First-principles data

Crystal  Space group  System  Theory  Result  experiment
ordered In0.5Ga0.5Sb  R-3m  -  revPBE+D3(BJ)  average DOS within approximately ±0.2 eV of the Fermi level 0.568 states/eV per atom; mean carrier speed at the Fermi energy 9.015 10⁵ m/s  -
ZrRuPtSi2  I-4m2  -  PET-OMat-S (machine-learned potential)  formation energy per atom -0.86 eV atom⁻¹  -
ordered Sc0.5Ga0.5N  P3m1  on the lattice of ScAlN2  PET-MAD-S 1.6 (machine-learned potential)  Voigt–Reuss–Hill shear modulus 59.75 GPa; isotropic Young's modulus in the Voigt–Reuss–Hill (VRH) scheme 161.7 GPa; elastic constant C11 282.6 GPa; elastic constant C12 140.9 GPa; elastic constant C13 144.4 GPa; elastic constant C33 229.2 GPa  -
AuCuIn4  I422  -  r²SCAN  average DOS within approximately ±0.2 eV of the Fermi level 0.378 states/eV per atom  -
KBe2BO3F2  R-3c  -  HSE06+D3(BJ)  calculated Eg (direct) 8.052 eV  KBe2BO3F2 (R32): optical gap = 8.43 eV (UV absorption edge)
beta-NaFeO2-type magnesium silicon nitride  -  +1% biaxial strain in the (010) plane  HSE06+D4  calculated Eg (direct) 5.801 eV  MgSiN2 (Pna21): smallest direct gap = 6.35 eV (film, optical transmittance)
HfZr2CN2  I4mm  -  GGA-PBE  formation energy per atom -1.53 eV atom⁻¹  -
ordered Sn0.25Ge0.75O2  Cmmm  -1.5% uniaxial strain along [001]  GGA-PBE  a-axis lattice constant 6.460 Å; length of lattice vector b 6.545 Å; cell length c 5.909 Å; ρ_calc 6.175 g/cm³; mean NN distance 1.915 Å; distance from tin to the closest atom in its first coordination shell 2.033 Å  -